At the r2SCAN+U level, Ba2TiReO6 (P21/m) shows a volume of 14.9 Å³/atom. At the r2SCAN0 level, clinoenstatite (MgSiO3) (P21/c) shows a volume of 10.2 Å³/atom. Measurements on it find a volume of 10.46 Å³/atom (diffraction). At the r2SCAN level, Cu₅Pd₂O₈ (C2/m) shows a density of 5.79 g/cm³, a cohesive energy of 4.00 eV/atom and a states at Fermi level of 0.215 per eV per atom. At the r2SCAN+rVV10 level, MgRh2As (Fm-3m) shows an energy of formation of -0.43 eV/atom.